First-principles data

SCAN predicts that Li2CaSiO4 [I-42m] has a computed band gap of 6.12 eV.
PBEsol predicts that MnZnPd2 [Pmmm] (in the unit cell of MnCoPd2) has a magnetic moment per atom of 1.07 μB per atom.
MACE-MPA-0 (machine-learned potential) predicts that Ni2GaBi [Pmn21] has a cell volume per atom of 16.2 Å3/atom.
PBEsol predicts that Pd2PtCo3O6 [C2/m] (biaxially strained by +1.5% in the (010) plane, cell otherwise fixed) has a density of states within about 0.4 eV of the Fermi energy of 0.344 states/eV per atom, an E(ε) − E(0) of 8.571 meV per atom and a direction-averaged in-plane stress σip (positive for tension) of 8.733 GPa.
PET-OMat-S (machine-learned potential) predicts that silver antimony disulfide (AgSbS2) [Pmmm] (+0.8% (001) biaxial strain) has an E(ε) − E(0) of 0.491 meV per atom and a direction-averaged in-plane stress σip (positive for tension) of 0.388 GPa.
PBEsol predicts that BaCaOS [Cmcm] has a frequency of the lowest Γ-point optical mode (negative values denote imaginary frequencies) of -96.06 1/cm, a mean electronic dielectric constant ε∞ of 4.767 and an isotropically averaged refractive index n(λ → ∞) of 2.183.
Experiment gives LuTaO4 (P2/c) a volume of 11.92 Å³/atom (diffraction). SevenNet-0 (machine-learned potential) gives lutetium orthotantalate (LuTaO4) [Cmmm] a cell volume per atom of 13.0 Å3/atom.
PBE predicts that CsRbPtCl6 [F-43m] (at 2 GPa) has a cell volume per atom of 27.3 Å3/atom.
Experiment gives Ga2AlN3 (alloy, P63mc) a band gap of 4.09 eV (film, photoluminescence peak). HSE06@PBE gives Ga2AlN3 [P3m1] (+1.5% (0001) biaxial strain) a computed minimum direct band gap of 3.331 eV.
PBEsol predicts that GaAlN2 [P3m1] (+2% (11-20) biaxial strain) has a computed minimum direct band gap of 2.460 eV.
PBE+D4 gives a two-dimensional (2D) nanosheet of diantimony triselenide (Sb2Se3) a CBM depth below vacuum of 4.79 eV.
WC gives a sheet of WMo3SSe7 (-1% biaxial strain in its plane) (remark: doubtful) an ionization energy of 5.41 eV.
When MnO (R-3m) is measured, a = 4.45 Å (NaCl type, rhombohedrally distorted). When MnO (Fm-3m) is measured, the density is 5.4 g/cm³ (given as specific gravity). PBE predicts that manganous oxide (MnO) [R-3m] has an a-axis lattice constant of 3.183 Å, a c-axis length of 7.443 Å, a density ρ of 5.412 g cm⁻³ and a mean nearest-neighbour (NN) spacing of 2.217 Å.
LDA predicts that MnFeCo3Ni3 [P-4m2] has a density of states within about 0.2 eV of the Fermi energy of 1.277 states/eV per atom, a spin polarization near the Fermi level of -4.65 % and a maximum spin magnetic moment on a single atom of 2.622 μ_B.
PET-OMAD-S (machine-learned potential) gives Ti2CO6 [C222] a cell volume per atom of 15.0 Å3/atom.
SevenNet-0 (machine-learned potential) gives Ag6InSn [P4/mmm] ([001] axis strained uniaxially by +2%) a cell volume per atom of 19.4 Å3/atom.